Calculated properties

| Compound | Symmetry | Functional | Formation enthalpy [eV per atom] | experiment |
|---|---|---|---|---|
| type-II clathrate Na3Si17 | - | PBE0 | 0.04 | - |
| Na7Co2O6 | C2/c | PBE+U | -1.43 | - |
| B1 SrSe | - | revPBE | -2.02 | formation enthalpy = -406 kJ/mol, or -2.104 eV/atom (298.15 K) |
| ScPd | Pm-3m | vdW-DF2 | -0.93 | formation enthalpy = -178 kJ/mol (give or take 0.023, by direct synthesis calorimetry) |
| trigonal Cs3Sb2Cl9 | P321 | BLYP | -1.48 | - |
| B2 TiOs | Pm-3m | vdW-DF3-opt2 | -0.72 | - |
| δ-NbN | - | rev-vdW-DF2 | -1.16 | NbN (phase not stated): formation enthalpy = -59 kcal/mol (298 K) |
| RbBO2 | R-3c | DFT (LDA) | -2.52 | formation enthalpy = -971 kJ/mol (298 K) |
| Heusler Co2FeGe | Fm-3m | DFT (r2SCAN) | -0.20 | formation enthalpy = -46.39 kJ/mol, or -0.1202 eV/atom (powder, 298 K, high-temperature direct synthesis calorimetry) |
| MnGeO3 | Pbca | BEEF-vdW | -1.62 | - |
| fluorite-type PrH2 | - | vdW-DF3-opt2 | -0.67 | formation enthalpy = -49.8 kcal/mol (from dissociation pressures) |
| alpha-Ti2O3 | - | revPBE | -2.71 | formation enthalpy = -3.153 eV/atom (298 K, Kubaschewski thermochemical tables) |
| CoNb2O6 | Pbcn | RPBE | -2.08 | - |
| D022 TiAl3 | I4/mmm | DFT (r2SCAN) | -0.43 | formation enthalpy = -149.6 kJ/mol (from fcc Al and alpha-Ti) |
| A15 V3Si | - | DFT-PBEsol | -0.51 | formation enthalpy = -36 kcal/mol (298 K) |
| calomel (HgCl) | - | rVV10 | -0.65 | formation enthalpy = -264.9 kJ/mol for Hg2Cl2 (calomel, 298.15 K) |
| Heusler Ni2ZrAl | - | r2SCAN-L | -0.59 | - |
| orthorhombic perovskite SmFeO3 | - | r2SCAN+U | -2.84 | formation enthalpy = -1367 kJ/mol (compiled experimental thermochemistry) |
| ZrTe3O8 | Ia-3 | PBE+D3 | -1.66 | - |
| Li2SO4·H2O | P2_1 | BEEF-vdW | -1.63 | formation enthalpy = -1730 kJ/mol for Li2SO4(H2O) (monoclinic, 298 K) |
| CaB4O7 | P21/c | optB88-vdW | -2.82 | formation enthalpy = -798.8 kcal/mol (single crystal, 298 K) |
| KAsSe2 | Cc | PBE0 | -0.69 | - |
| MgZn2-type GdRu2 | - | PET-OMat (a learned potential that was trained on PBE), at its own relaxed structure and not DFT's | -0.23 | formation enthalpy = -65.1 kJ/mol (powder, direct synthesis calorimetry) |
| Ba2TiO4 | P21/c | B3LYP | -3.32 | formation enthalpy = -2233.4 kJ/mol (monoclinic, 298 K) |
| Cs2HgSn3Se8 | P2_12_12_1 | r2SCAN+D3 | -0.72 | - |
| EuF3 | Pnma | BEEF-vdW, with its ensemble's spread | -3.65 | formation enthalpy = -1584 kJ/mol, or -4.104 eV/atom |
| YMnO3 | P6_3cm | MS2 | -2.86 | - |
| AlB2-type TiB2 | P6/mmm | hybrid DFT (HSE06) | -1.15 | formation enthalpy = -72.7 kcal/mol, or -1.05 eV/atom (298 K, equilibrium N2 pressure) |
| CrB | Cmcm | DFT (LDA) | -0.58 | formation enthalpy = -75.4 kJ/mol (orthorhombic) |
| CsBiGeS4 | P2_1/c | r2SCAN-L | -0.77 | - |
| RbInS2 | C2/c | r2SCAN+D4 | -1.17 | - |
| ScAu2 | I4/mmm | DFT (r2SCAN) | -0.88 | formation enthalpy = -250.2 kJ/mol (high-temperature direct synthesis calorimetry) |